CdMg₃O₄ (cadmium magnesium oxide) (Pm, #6)
functional: hybrid DFT (HSE06)
computed direct band gap: 3.280 eV

Al3InGa2N6 (P3m1)
functional: AM05
computed direct band gap: 1.068 eV

Ge₅Si₃ (P4̄3m, #215)
functional: hybrid DFT (HSE06)
computed direct band gap: 1.093 eV

wolframite-type MgWO4 (P2/c), +1.6% biaxial strain in the (100) plane
functional: PBE0@PBE
computed direct band gap: 5.827 eV
expt.: MgWO4 (P2/c): optical gap = 4.17 eV (at an unstated temperature, by ultraviolet–visible spectroscopy, on a sample made by solid-state reaction)